[PBEsol] Pt5AgSi [P4/mmm, #123]: phonon resistivity ρ_ph perpendicular to c at T = 300 K = 11.89 micro-ohm cm, phonon resistivity ρ_ph parallel to c at T = 300 K = 14.92 micro-ohm cm, EPC constant λ = 0.398, electronic mean free path at T = 300 K = 7.863 nm
[r2SCAN] TaInS2 [P-6m2, #187], -1.2% uniaxial strain along [0001]: phonon resistivity ρ_ph perpendicular to c at T = 300 K = 47.20 micro-ohm cm, phonon resistivity ρ_ph parallel to c at T = 300 K = 53.18 micro-ohm cm, EPC constant λ = 0.621, electronic mean free path at T = 300 K = 6.145 nm
[r2SCAN] SrBa2Zn2Ga2 [R-3m, #166]: phonon resistivity ρ_ph perpendicular to c at T = 300 K = 63.81 micro-ohm cm, phonon resistivity ρ_ph parallel to c at T = 300 K = 363.9 micro-ohm cm, EPC constant λ = 0.417, electronic mean free path at T = 300 K = 4.188 nm
[r2SCAN] BaRh2AsP [I4mm, #107]: phonon resistivity ρ_ph perpendicular to c at T = 300 K = 37.51 micro-ohm cm, phonon resistivity ρ_ph parallel to c at T = 300 K = 48.66 micro-ohm cm, EPC constant λ = 0.534, electronic mean free path at T = 300 K = 4.004 nm
[PBEsol] Y4AsS3 [I4/mmm, #139], on the lattice of Y4SbS3: phonon resistivity ρ_ph perpendicular to c at T = 300 K = 26.27 micro-ohm cm, phonon resistivity ρ_ph parallel to c at T = 300 K = 26.34 micro-ohm cm, EPC constant λ = 0.522, electronic mean free path at T = 300 K = 5.208 nm
[PBEsol] Lu4C2SSe [P-6m2, #187] (remark: doubtful): phonon resistivity ρ_ph perpendicular to c at T = 300 K = 54.25 micro-ohm cm, phonon resistivity ρ_ph parallel to c at T = 300 K = 137.2 micro-ohm cm, EPC constant λ = 0.170, electronic mean free path at T = 300 K = 13.01 nm
[PBEsol] Pt2PdSn [P4/mmm, #123]: phonon resistivity ρ_ph perpendicular to c at T = 300 K = 27.72 micro-ohm cm, phonon resistivity ρ_ph parallel to c at T = 300 K = 37.31 micro-ohm cm, EPC constant λ = 0.130, electronic mean free path at T = 300 K = 14.82 nm
[r2SCAN] LaCuAlSi2 [I4mm, #107], on the lattice of LaPtAlSi2: phonon resistivity ρ_ph perpendicular to c at T = 300 K = 16.77 micro-ohm cm, phonon resistivity ρ_ph parallel to c at T = 300 K = 62.73 micro-ohm cm, EPC constant λ = 0.481, electronic mean free path at T = 300 K = 8.847 nm
[r2SCAN] Sc2Zr2Ag [I4/mmm]: phonon resistivity ρ_ph perpendicular to c at T = 300 K = 72.45 micro-ohm cm, phonon resistivity ρ_ph parallel to c at T = 300 K = 117.1 micro-ohm cm, EPC constant λ = 1.162, electronic mean free path at T = 300 K = 2.090 nm
[r2SCAN] Ta2Ge [I4/mmm]: phonon resistivity ρ_ph perpendicular to c at T = 300 K = 21.21 micro-ohm cm, phonon resistivity ρ_ph parallel to c at T = 300 K = 14.53 micro-ohm cm, EPC constant λ = 0.359, electronic mean free path at T = 300 K = 7.846 nm [measured: Ta2Ge (phase not stated): resistivity = 330 μΩ cm (298 K)]
[r2SCAN] HfZrO [P3m1]: phonon resistivity ρ_ph perpendicular to c at T = 300 K = 33.95 micro-ohm cm, phonon resistivity ρ_ph parallel to c at T = 300 K = 14.51 micro-ohm cm, EPC constant λ = 0.348, electronic mean free path at T = 300 K = 7.943 nm
[PBEsol] hcp titanium, +1% uniaxial strain along [0001]: phonon resistivity ρ_ph perpendicular to c at T = 300 K = 47.88 micro-ohm cm, phonon resistivity ρ_ph parallel to c at T = 300 K = 45.15 micro-ohm cm, EPC constant λ = 0.562, electronic mean free path at T = 300 K = 2.762 nm [measured: unstrained Ti (P63/mmc): resistivity = 48 μΩ cm (single crystal, along c, 273 K), electron–phonon coupling constant = 0.38 (by McMillan's formula, from Tc and Debye temperature, mu* = 0.13); unstrained Ti (hcp (α), P63/mmc): resistivity = 46.9 μΩ cm (single crystal, in the basal plane, 300 K)]
[r2SCAN] LuY4 [I4/m], on the lattice of LaY4: phonon resistivity ρ_ph perpendicular to c at T = 300 K = 84.33 micro-ohm cm, phonon resistivity ρ_ph parallel to c at T = 300 K = 69.28 micro-ohm cm, EPC constant λ = 0.762, electronic mean free path at T = 300 K = 1.740 nm
[PBEsol] RuRh [P-6m2]: phonon resistivity ρ_ph perpendicular to c at T = 300 K = 8.957 micro-ohm cm, phonon resistivity ρ_ph parallel to c at T = 300 K = 10.06 micro-ohm cm, EPC constant λ = 0.467, electronic mean free path at T = 300 K = 6.018 nm
[r2SCAN] Sc2SbSe [R3m, #160]: phonon resistivity ρ_ph perpendicular to c at T = 300 K = 62.49 micro-ohm cm, phonon resistivity ρ_ph parallel to c at T = 300 K = 158.5 micro-ohm cm, EPC constant λ = 0.596, electronic mean free path at T = 300 K = 2.909 nm
[PBEsol] YAu2Mg2 [I4/mmm, #139], on the lattice of YAu2Al2: phonon resistivity ρ_ph perpendicular to c at T = 300 K = 19.30 micro-ohm cm, phonon resistivity ρ_ph parallel to c at T = 300 K = 20.17 micro-ohm cm, EPC constant λ = 0.596, electronic mean free path at T = 300 K = 5.320 nm
[r2SCAN] TaGeSi [I4mm, #107]: phonon resistivity ρ_ph perpendicular to c at T = 300 K = 9.083 micro-ohm cm, phonon resistivity ρ_ph parallel to c at T = 300 K = 12.60 micro-ohm cm, EPC constant λ = 0.288, electronic mean free path at T = 300 K = 13.78 nm [measured: TaGeSi (P6222): resistivity = 60 μΩ cm (298 K)]
[r2SCAN] Zr2CdC [P6_3/mmc, #194], on the lattice of Zr2InC: phonon resistivity ρ_ph perpendicular to c at T = 300 K = 20.96 micro-ohm cm, phonon resistivity ρ_ph parallel to c at T = 300 K = 118.9 micro-ohm cm, EPC constant λ = 0.357, electronic mean free path at T = 300 K = 5.984 nm
[r2SCAN] ZrWAg [P4/nmm, #129] (remark: doubtful): phonon resistivity ρ_ph perpendicular to c at T = 300 K = 21.93 micro-ohm cm, phonon resistivity ρ_ph parallel to c at T = 300 K = 31.87 micro-ohm cm, EPC constant λ = 0.409, electronic mean free path at T = 300 K = 6.896 nm
[r2SCAN] Ru4NiAl5 [P4/mmm, #123]: phonon resistivity ρ_ph perpendicular to c at T = 300 K = 9.314 micro-ohm cm, phonon resistivity ρ_ph parallel to c at T = 300 K = 18.10 micro-ohm cm, EPC constant λ = 0.341, electronic mean free path at T = 300 K = 8.485 nm
[r2SCAN] ScZrZn [P4/nmm, #129]: phonon resistivity ρ_ph perpendicular to c at T = 300 K = 56.15 micro-ohm cm, phonon resistivity ρ_ph parallel to c at T = 300 K = 117.9 micro-ohm cm, EPC constant λ = 0.544, electronic mean free path at T = 300 K = 2.881 nm
[r2SCAN] TiIr2Zn [P4/mmm, #123]: phonon resistivity ρ_ph perpendicular to c at T = 300 K = 13.24 micro-ohm cm, phonon resistivity ρ_ph parallel to c at T = 300 K = 6.994 micro-ohm cm, EPC constant λ = 0.079, electronic mean free path at T = 300 K = 42.35 nm
[r2SCAN] ZrNb2Mo [P4/mmm]: phonon resistivity ρ_ph perpendicular to c at T = 300 K = 24.99 micro-ohm cm, phonon resistivity ρ_ph parallel to c at T = 300 K = 32.90 micro-ohm cm, EPC constant λ = 0.972, electronic mean free path at T = 300 K = 2.964 nm
[r2SCAN] BaAgZn2 [R3m, #160]: phonon resistivity ρ_ph perpendicular to c at T = 300 K = 24.15 micro-ohm cm, phonon resistivity ρ_ph parallel to c at T = 300 K = 131.2 micro-ohm cm, EPC constant λ = 0.709, electronic mean free path at T = 300 K = 4.794 nm